DFT results

O4Sn3Sr (P-62c), on the lattice of BaSn3O4 / AK13 / computed smallest direct gap 2.880 eV
Cd3S2Te4Zn3 (P3m1) / AK13 / computed smallest direct gap 1.214 eV
Pb5SrTe6 (C2/m), at 4.5 GPa / HSE / computed smallest direct gap 1.408 eV
Mg5STe4 (R3m) / HSE / computed smallest direct gap 2.721 eV / hole mass (harmonic mean over directions) 0.508 m_e
AuGeSc (F-43m), on the lattice of ScAuSn / HSE / computed smallest direct gap 0.368 eV
AsBaK (F-43m) / HSE / computed smallest direct gap 1.981 eV
As4Rh4SSe3 (Cm) / TASK (remark: doubtful: the gap is so narrow that the bands may be crossed or inverted) / computed smallest direct gap 0.082 eV
HfSe2 (R-3m) / HSE06+D3(BJ) / computed smallest direct gap 2.147 eV [expt.: HfSe2 (1T, P-3m1): smallest direct gap 2.02 eV (reflectivity)]
AlCuGe2O6 (R3), at 8 GPa / HSE / computed smallest direct gap 2.297 eV
Al4NP2As (Cm) / GW (G0W0 from r²SCAN) / computed smallest direct gap 1.450 eV
BaO6Sc2Sn (R3) / HSE / computed smallest direct gap 4.742 eV
Be2CdSe2Te4Zn3 (C2), +2% uniaxial strain along [100] / HSE / computed smallest direct gap 2.148 eV / energy relative to the unstrained cell 1.653 meV/atom / uniaxial stress, positive in tension 1.055 GPa